Calculated properties

PtPdSi<sub>2</sub> (platinum palladium silicide) (R3m) by TM => V/N 14 A^3/atom
La5PSb4 (I4/mmm), +1.2% biaxial strain in the (001) plane by GGA-PBEsol => V/N 33 A^3/atom
Np (P4/nmm), biaxially strained by +3.6% in the (001) plane by GGA-PBEsol => V/N 18 A^3/atom [experiment: unstrained Np (Pnma): volume 19.22 Å³/atom (diffraction)]
Pb<sub>2</sub>YNbO<sub>6</sub> (lead yttrium niobium oxide) (C2/m) by HSE => V/N 14 A^3/atom
MgTi2TaO6 (R3) by CHGNet 0.3.0 (machine-learned potential) => V/N 11 A^3/atom
Fe2Pt2PdMn2Ni (C2/m) by HSE (remark: doubtful: it relaxed to a cell whose proportions differ from the given one's by over 8%) => V/N 15 A^3/atom
Zr<sub>3</sub>TaNb<sub>8</sub> intermetallic (R3m) by r2SCAN+D3(BJ) => V/N 19 A^3/atom
Ga<sub>2</sub>AlP<sub>3</sub> (gallium aluminum phosphide) (Cm), at 2 gigapascals by WC => V/N 20 A^3/atom
Y<sub>3</sub>Rh<sub>2</sub>AuIn<sub>3</sub> intermetallic (P-62m) by GGA-PBEsol => V/N 21 A^3/atom
Ti<sub>2</sub>Ag intermetallic (Fmmm) by GGA-PBEsol => V/N 17 A^3/atom
La<sub>3</sub>Zn<sub>2</sub>Hg<sub>4</sub> intermetallic (C2/m) by GGA-PBEsol => V/N 24 A^3/atom
Ti<sub>6</sub>GaSi (titanium gallium silicide) (P-6m2) by GGA-PBEsol => V/N 15 A^3/atom
HP3-SiS<sub>2</sub>, at 6 gigapascals by HSE => V/N 19 A^3/atom [experiment: SiS2 (I-42d) at ambient pressure: volume 21.34 Å³/atom (diffraction)]
Pt6In (R-3) by r²SCAN => V/N 16 A^3/atom
KAl<sub>2</sub>TaO<sub>6</sub> (potassium aluminum tantalum oxide) (R-3) by BEEF-vdW => V/N 13 A^3/atom
orthorhombic CaVO3 (Pnma), at 4 GPa by GGA-PBEsol (remark: doubtful) => V/N 10 A^3/atom
V5Ge (Cmmm), -0.75% biaxial strain in the (100) plane by PET-OMat-S (machine-learned potential) => V/N 13 A^3/atom
Y3InS6 (Cmc21), -2.25% uniaxial strain along [100] by SevenNet-0 (machine-learned potential) => V/N 24 A^3/atom
CsAuMnTe<sub>2</sub> (cesium gold manganese telluride) (Cmme), parallel magnetic moments by LDA+U => V/N 32 A^3/atom
ordered Sr<sub>0.5</sub>Ca<sub>1.5</sub>Ge<sub>3</sub> (Pm) by r2SCAN+SOC => V/N 29 A^3/atom
Ba<sub>2</sub>In<sub>2</sub>O<sub>5</sub> (barium indium oxide) (P2<sub>1</sub>/c) by GGA-PBEsol => V/N 23 A^3/atom [experiment: Ba2In2O5 (Ima2): volume 16.97 Å³/atom (diffraction)]
ordered BaMg<sub>0.75</sub>Zn<sub>0.25</sub> (P4/mmm) by r2SCAN+SOC => V/N 40 A^3/atom
Sn2GeTe6 (P-3m1) by vdW-DF3-opt1 => V/N 30 A^3/atom
Ti<sub>2</sub>Mn<sub>3</sub>Au intermetallic (P6<sub>3</sub>/mmc) by HSE => V/N 14 A^3/atom